Calculated properties

| compound | space group | case | method | volume [Å³ per atom] | experiment |
|---|---|---|---|---|---|
| Ge₂Bi₂Te₅ | Cm | (100) in-plane biaxial strain of +1% | DFT (PBE) | 34.3 | - |
| La2O2Te | I4/mmm | - | DFT (PBE) | 22.6 | volume 22.26 Å³/atom (diffraction) |